| Formula | Symmetry | lab value | Method | Volume [Å3/atom] |
|---|---|---|---|---|
| CaB2C6 | P6/mmm | - | rev-vdW-DF2 | 11 |
| LaAs2 | P2_1/c | LaAs2 (Cc): volume 24.90 Å³/atom (295 K, diffraction) | r2SCAN | 25 |
| bct In | - | volume 25.49 Å³/atom (diffraction) | PBEsol | 26 |
| HgCd2S3 | Cc | - | r²SCAN+rVV10 | 25 |